Simulation summary

compound & symmetry & method & remark & result & experiment \\
\hline
K2PdCl6 & No. 14 & GGA-PBE & - & volume 28 Å³/atom & K2PdCl6 (Fm-3m): volume 24.86 Å³/atom (diffraction) \\
La2Si2O7 & No. 12 & GGA-PBE & - & density 4.49 g/cm³; energy above competing phases 43 meV/atom; cohesive energy 6.75 eV/atom & La2Si2O7 (monoclinic, P21/c): density 4.85 g/cm³ \\
K2NiP2 & Cmcm & mBJ & - & theoretical excess of the least direct gap over the band gap in mBJ 0.06 eV & - \\
YSiBO5 & No. 144 & r²SCAN & - & net magnetic moment 0.0 μB/atom & - \\
K2PtH4 & No. 123 & r²SCAN & - & volume 18 Å³/atom & - \\
VO(PO4) & C2 & derived from G0W0 with the Bethe-Salpeter equation (from r2SCAN) & - & theoretical mismatch between the optical gap and 3.9 eV 1.26 eV & - \\
Hf6Ta4Co7 & No. 139 & r²SCAN & - & density 13.35 g/cm³; energy above competing phases 17 meV/atom; cohesive energy 6.37 eV/atom; states at Fermi level 0.45 per eV per atom & - \\
EuPd2P2 & I4/mmm & r²SCAN & - & bulk modulus 121 GPa & - \\
Sr2CrO3 & No. 71 & r²SCAN & - & density 5.16 g/cm³; cohesive energy 5.29 eV/atom & - \\
SrBe2(PO4)2 & No. 147 & G0W0 with the Bethe-Salpeter equation (from r2SCAN) & estimated for the indirect exciton, with the direct one at 8.75 eV & theoretical optical gap by G0W0 and the Bethe-Salpeter equation 8.52 eV & - \\
MoO3 & No. 14 & r2SCAN+rVV10 & - & density 4.73 g/cm³; energy above competing phases -44 meV/atom; cohesive energy 5.73 eV/atom & MoO3 (molybdite, orthorhombic, Pnma): density 4.692 g/cm³ (294 K); MoO3 (rhombic, Pnma): cohesive energy 5.5367 eV per atom (0 K) \\
SrWO4 & I-42m & r²SCAN & - & volume 16 Å³/atom & - \\
LiTlCr2S4 & No. 74 & GGA-PBE & - & largest atomic moment 2.94 μB; magnetisation 0.47 T; size of the spin polarisation at Fermi level 73 %; lead of parallel spins over the best other order 25 meV per magnetic atom & - \\
FeReO5 & P4/n & r²SCAN & - & volume 13 Å³/atom & - \\
U2TaC3 & No. 166 & r²SCAN & - & largest atomic moment 1.21 μB; magnetisation 0.00 T; size of the spin polarisation at Fermi level 0.0 %; lead of parallel spins over the best other order -11.3 meV per magnetic atom & - \\
CoRuI5 & No. 12 & r2SCAN+U+rVV10 & the magnetic order is undecided & largest atomic moment 2.60 μB; magnetisation 0.10 T; size of the spin polarisation at Fermi level 100 %; lead of parallel spins over the best other order 3 meV per magnetic atom & - \\
AlSbF6 & R-3 & r²SCAN & - & net magnetic moment 0.0 μB/atom & - \\
BiScTe3 & No. 160 & HSE & - & theoretical least direct gap 1.32 eV & - \\
NaAuSe2 & No. 12 & HSE & - & net magnetic moment 0.0 μB/atom & - \\
Gd2MnOs3 & No. 194 & r²SCAN & - & shear modulus 42 GPa; Young's modulus 116 GPa & - \\
CaMnSi & No. 129 & r²SCAN & - & density 3.29 g/cm³; energy above competing phases -84 meV/atom; cohesive energy 3.85 eV/atom & - \\
NbSb & No. 194 & r²SCAN & - & bulk modulus 129 GPa & - \\
PbFe2O4 & No. 148 & r2SCAN+U & - & formation energy -1.5 eV/atom & - \\
ThIrSb & F-43m & GGA-PBE & - & volume 26 Å³/atom & - \\